First-principles data

Calculations on MgAs$_2$O$_6$ (P$\bar{4}$2$_1$m) with MACE-MPA-0 (machine-learned potential) yield a shear modulus (VRH average) of 81.69 GPa, a Hill Young's modulus E$_H$ of 205.5 GPa, a total-energy difference E − E(ordered P42/mnm) of 64.09 meV per atom, a Voigt-Reuss-Hill Poisson ratio ν$_{VRH}$ of 0.258, a longitudinal acoustic velocity (polycrystalline average) of 7.191 km/s and an aggregate shear-wave velocity V$_S$ of 4.109 km/s.
With MACE-MPA-0 (machine-learned potential), we obtain for MgZnO$_2$ (P3m1) a shear modulus (VRH average) of 43.37 GPa, a Hill Young's modulus E$_H$ of 116.7 GPa and a relative energy vs. the Pmc21 polymorph of 4.60 meV per atom.
Calculations on Zn2SSe (R3m) with PET-OMat-S (machine-learned potential) yield a shear modulus (VRH average) of 30.45 GPa, a Hill Young's modulus E$_H$ of 78.40 GPa and a relative energy vs. the Cm polymorph of 4.80 meV per atom.
With PET-OMAD-S (machine-learned potential), we obtain for Mg$_6$LuHf (P$\bar{6}$m2) a shear modulus (VRH average) of 28.22 GPa, a Hill Young's modulus E$_H$ of 70.71 GPa, an elastic stiffness constant C$_{11}$ of 89.07 GPa, an elastic stiffness constant C$_{12}$ of 37.74 GPa, an elastic stiffness constant C$_{13}$ of 18.03 GPa and an elastic stiffness constant C$_{33}$ of 103.5 GPa.
With PET-OMat-S (machine-learned potential), we obtain for Pd3Ir (C2/c) a shear modulus (VRH average) of 70.75 GPa, a Hill Young's modulus E$_H$ of 189.3 GPa, a Voigt-Reuss-Hill Poisson ratio ν$_{VRH}$ of 0.338, a longitudinal acoustic velocity (polycrystalline average) of 4.520 km/s, an aggregate shear-wave velocity V$_S$ of 2.236 km/s and a Debye temperature derived from elastic moduli of 302.9 K.
Calculations on Sc$_5$C$_3$N (P6$_3$mc) with PET-OMat-S (machine-learned potential) yield a shear modulus (VRH average) of 42.13 GPa, a Hill Young's modulus E$_H$ of 112.9 GPa, an elastic stiffness constant C$_{11}$ of 168.6 GPa, an elastic stiffness constant C$_{12}$ of 112.0 GPa, an elastic stiffness constant C$_{13}$ of 83.16 GPa and an elastic stiffness constant C$_{33}$ of 167.5 GPa.
With PET-OMat-S (machine-learned potential), we obtain for TiPt$_2$NiSi$_4$ (Pm) a shear modulus (VRH average) of 50.18 GPa and a Hill Young's modulus E$_H$ of 135.5 GPa.
Calculations on B1 CdSe with MACE-MPA-0 (machine-learned potential) yield a shear modulus (VRH average) of 26.28 GPa, a Hill Young's modulus E$_H$ of 68.32 GPa, an elastic stiffness constant C$_{11}$ of 97.04 GPa, an elastic stiffness constant C$_{12}$ of 36.89 GPa, an elastic stiffness constant C$_{44}$ of 24.01 GPa and a Voigt-Reuss-Hill Poisson ratio ν$_{VRH}$ of 0.300. When CdSe (P63mc) is measured, the shear modulus is 15.3 GPa, the Young's modulus is 42.17 GPa (polycrystal, 295 K, from pulse-echo speeds of sound) and the Poisson's ratio is 0.37.